DFT results

crystal, symmetry, system, method, remark, cell volume per atom [A^3/atom], expt.
tetragonal SrBaCl4, "P4/mmm, #123", "(110) biaxial strain, ε = +0.8%", HSE, -, 31, -
rhombohedral PbSrF6, "R-3, #148", -, r²SCAN, -, 13, PbSrF6 (P42/mmc): volume 15.20 Å³/atom (diffraction)
rhombohedral InMoO2, "R-3m, #166", -, GGA-PBEsol, -, 13, -
SrAl2ZrO6, P4/mmm, -, rigid-ion Morse (force field), -, 10, -
trigonal Sn4Ge2S3Te3, "P3m1, #156", -, GGA-PBEsol, -, 25, -
trigonal Zn4Pb4S7Se, "P3m1, #156", -, GGA-PBEsol, -, 26, -
orthorhombic AlPt2, "Pmma, #51", "(100) biaxial strain, ε = -2%", r²SCAN, -, 14, -
tetragonal In4AgY5, "P4/mmm, #123", -, GGA-PBEsol, -, 25, -
rhombohedral GaS, "R-3m, #166", +1.2% uniaxial deformation along [11-20], HSE06+D3, -, 22, unstrained GaS (P63/mmc): volume 21.57 Å³/atom (diffraction)
orthorhombic Ni4PdCo2Pt, "Pmmm, #47", -1% uniaxial deformation along [100], GGA-PBEsol, -, 12, -
trigonal Mg2Pb4Se5Te, "P-3m1, #164", "(11-20) biaxial strain, ε = +1.2%", HSE, -, 28, -
monoclinic MgCaRb2Sb2, "P2_1/m, #11", -, GGA-PBEsol, -, 36, -
monoclinic BiLaRb2S4, "P2/m, #10", -, GGA-PBEsol, -, 29, -
trigonal Hg2BeMgTe4, "P3m1, #156", -, AM05, -, 32, -
monoclinic Co6Rh, "C2/m, #12", "(001) biaxial strain, ε = +1.5%", PET-OMat-S (machine-learned potential), -, 12, -
rhombohedral ZnTe, "R3m, #160", -, GGA-PBEsol, -, 28, ZnTe (F-43m): volume 28.22 Å³/atom (diffraction)
monoclinic Sn2Pb5S7, "C2/m, #12", P = 2 GPa, GGA-PBEsol, -, 24, -
Nb7Ni, R-3m, +1% uniaxial strain along [11-20], GGA-PBEsol, -, 17, -
Ru2NiAl, Fm-3m, -0.5% biaxial strain in the (001) plane, PET-OMat-S (machine-learned potential), -, 13, -
CaAgTeF, P4/nmm, +1% uniaxial strain along [001], PET-MAD-S 1.6 (machine-learned potential), -, 21, -
monoclinic Ag2GeS3, "Cc, #9", -, SevenNet-l3i5 (machine-learned potential), -, 23, Ag2GeS3 (Cmc21): volume 22.06 Å³/atom (diffraction)
triclinic C4H20B4I2N2O6, "P-1, #2", P = 3 GPa, r2SCAN+D3(BJ)-ATM+SOC, -, 9, -
monoclinic VLa4P2Se, "P2/m, #10", -, r²SCAN, not the ground state, 29, -
trigonal Be5Hg3S7Se, "P3m1, #156", "(10-10) biaxial strain, ε = +2.4%", GGA-PBEsol, -, 19, -